According to PBE, AgTi$_{2}$ (space group I4/mmm) has a volume of 17.4 Å³ per atom. At the PET-OMat, harmonic, on a structure that the potential relaxed and DFT didn't level, rock-salt SnTe (remark: negative for an imaginary frequency, so the structure is unstable in this method) shows a TO phonon at Γ of -28.1 cm⁻¹. In the lab, it shows a zone-centre TO phonon of 3.2 meV, or 25.8 cm⁻¹ (rock salt, 4 K). According to PET-OMATPES (a learned potential that was trained on r²SCAN), at its own relaxed structure and not DFT's, YbCl$_{2}$ (space group Pbca) has a volume of 24.4 Å³ per atom. In experiments on it, the volume is 25.61 Å³/atom (diffraction). According to optB86b-vdW, MgB$_{4}$ (space group Pnma) has a volume of 8.9 Å³ per atom. In experiments on it, the volume is 9.04 Å³/atom (diffraction). According to r²SCAN+D4, VErO$_{4}$ (space group I4$_{1}$/amd) has an elastic constant C33 of 340 GPa, an elastic constant C44 of 51.8 GPa and an elastic constant C66 of 20.6 GPa. As measured, it has a C33 of 313 GPa (Brillouin scattering), a C44 of 50.1 GPa (Brillouin scattering) and a C66 of 17.7 GPa (Brillouin scattering). According to RPBE, cubic RuSe$_{2}$ has a formation energy of -0.30 eV per atom. In the lab, RuSe2 (Pa-3) shows a formation enthalpy of -170.55 kJ/mol. According to r²SCAN0, Re$_{2}$P (space group Pnma) has a formation energy of -0.42 eV per atom. At the LDA level, Al$_{14}$Ca$_{12}$O$_{33}$ (space group I$\bar{4}$) (remark: the highest of several in any direction) shows a LO phonon at Γ of 938 cm⁻¹.